When SrMnO3 [R-3m] is calculated with r2SCAN+U, the volume is 11.9 Å³/atom. When SrMnO3 (P63/mmc) is measured, the volume is 11.64 Å³/atom (diffraction).

We ran r2SCAN+rVV10 on CdMnIn$_4$S$_8$ [R3m] and found that its volume is 22.5 Å³/atom.

When PtBS3 [R-3] is calculated with r²SCAN, the volume is 17.7 Å³/atom.

When ZnFeCrO$_4$ spinel [Imma] is calculated with r²SCAN, the volume is 10.5 Å³/atom.